First-principles data

When GdRh2Si2 in I4/mmm is calculated with PBE (remark: in its own antiferromagnetic order), the net magnetization is 0.0 μB/atom.
When A15 Nb3Pb in Pm-3n is calculated with RPBE, the formation energy from the elements is 0.1 eV per atom. Measurements on it find a formation enthalpy of -41.6 kJ/mol, or -0.1078 eV/atom (high-temperature direct synthesis calorimetry).